Ba2SeS (P4/mmm, no. 123) by PBEsol+D3 → incompressibility 44 GPa
CeOs4P12 (Im-3, no. 204), Ge replacing P (GeP), substituted fraction x = 1/24 by LDA → ΔE_sub 1.45 eV
coesite (SiO2), B replacing Si (BSi) (site 2 of 2), substituted fraction x = 1/8 by PBEsol → net spin magnetisation per cell 1 Bohr magnetons, largest on-site spin moment 0.201 Bohr magnetons
(100) TiW2 surface (C2/m, no. 12), 3.9 Å thick by PBE → work function 3.87 eV
Ni3Ag3Al2 (Pmm2) by PBE → lattice parameter along the a axis 4.344 angstrom, lattice parameter b 5.521 angstrom, unit-cell parameter c 4.735 angstrom
(010) GeSi2N4 surface (P21/m, no. 11), 7.4 Å thick by HSE06@PBE → calculated bandgap 2.34 eV
(0001) α-Ga2O3 surface, 13.4 Å thick by PBE+D4 → valence band maximum below the vacuum level 6.88 eV
(010) orthorhombic PtSi surface, 5.4 Å thick by PBEsol → E_surf 1.70 J m-2
(010) GaAlSe3 surface (Cm, no. 8), 5.7 Å thick by vdW-DF (remark: doubtful: it includes the strain energy of another functional's geometry) → E_surf 0.12 J m-2
CoSbS (P213, no. 198), neutral S-on-Sb antisite defect (SSb), 24 atoms/cell by RPBE → calculated widest band gap in the vicinity of the Fermi level 0.318 eV, calculated HOMO-LUMO energy gap ΔE_HL 0.000 eV [experimental value: undoped CoSbS (pararammelsbergite type, Pbca): band gap 0.5 eV (thermal gap, from data above 600 K, resistivity vs temperature)]
(11-20) HgZnSe2 surface (P3m1, no. 156), 8.3 Å thick by PBEsol → electron affinity 4.41 eV
(010) Te2GeO6 surface (P21/c, no. 14), 13.7 Å thick by PBEsol → E_surf 0.80 J m-2
(11-20) InAlAs2 surface (P3m1, no. 156), 4.1 Å thick by MS2 → electron affinity 3.62 eV
(11-20) Hg5S3Se2 surface (R3m, no. 160), 6.4 Å thick by LDA → electron affinity 4.66 eV
Na2SeO4 (Fddd, no. 70) by WC → calculated bandgap 3.32 eV
Ta3Nb2C5 (C2/m, no. 12), neutral vacant Nb site (VNb), 30-atom cell, chemical potentials of the pure elements by PBE (remark: doubtful: it includes the strain energy of another functional's geometry) → formation energy E_f 3.85 eV
RuIr (P4/mmm, no. 123) by PBE → lattice parameter along the a axis 2.710 angstrom, unit-cell parameter c 3.845 angstrom, calculated density 17.25 g/cc, average nearest-neighbour interatomic distance 2.710 angstrom, shortest interatomic distance 2.710 angstrom
WMoSe2S2 (P3m1), As substituting for S (site 2 of 4), 1 in 12 by PBE → calculated widest band gap in the vicinity of the Fermi level 0.257 eV, calculated HOMO-LUMO energy gap ΔE_HL 0.000 eV [experimental value: WMoSe2S2 (alloy, P63/mmc): optical gap 1.74 eV (nanostructure, UV-Vis absorbance)]
(101) CuAl2-type CrSb2 surface, 4.2 Å thick by r2SCAN → calculated bandgap 0.00 eV [experimental value: bulk CrSb2 (marcasite, Pnnm): band gap 0.07 eV]
3R-MoSSe (R3m), sheet, 3 layers by PBE+D3(BJ) (remark: doubtful) → valence band maximum below the vacuum level 5.74 eV
ReWS4 (Pm, no. 6) by LDA → electronic density of states near the Fermi level (within about 0.2 eV) 0.442 states/eV per atom
K2ClBr (R-3m), (11-20) surface, 9.0 Å film by PBE+D3(BJ) → electron affinity 1.57 eV
IrCoCdSi (P4mm, no. 99) by PBEsol → cell volume per atom 13.5 Å3/atom
Ba2ZrPbO6 (Fm-3m, no. 225), Rb replacing Ba (RbBa), substituted fraction x = 1/8 by PBEsol → lattice parameter along the a axis 8.457 angstrom, avg. dopant–NN distance (12 neighbors) 3.074 angstrom, relative change in volume per atom 0.313 %
(10-10) 6H-ZnS surface, 4.4 Å thick by PBEsol → valence band maximum below the vacuum level 4.93 eV [experimental value: ZnS (phase not stated): ionisation energy 7.6 eV]
Ga2NAs (R3m), (11-20) surface, 5.4 Å film by LDA → valence band maximum below the vacuum level 5.06 eV
Sr2Li2AlSn (P63mc, no. 186) by SevenNet-l3i5 (machine-learned potential) → polycrystalline transverse sound velocity 2.027 km s⁻¹, Debye temperature (elastic) 220.3 K
(111) L12 TaCo3 surface, 4.2 Å thick by PBE → E_surf 2.65 J m-2
(0001) Lu2O3 surface (P-3m1, no. 164), 5.6 Å thick by HSE06@PBE → valence band maximum below the vacuum level 7.93 eV
Rb2PdHgI6 (I4/mmm) by PBE → CBM effective mass 0.40 m0
Li2Fe2CS (P4mm, no. 99), neutral vacant Fe site (VFe), 24 atoms/cell by PBEsol → net spin magnetisation per cell 1.151 Bohr magnetons, largest on-site spin moment 0.303 Bohr magnetons
In2AlN2P (P3m1, no. 156), Ge replacing P (GeP) (next to 3 Al and 1 In), substituted fraction x = 1/6 by PBEsol → lattice parameter along the a axis 3.587 angstrom, unit-cell parameter c 18.09 angstrom, avg. dopant–NN distance (4 neighbors) 2.426 angstrom, relative change in volume per atom 0.522 %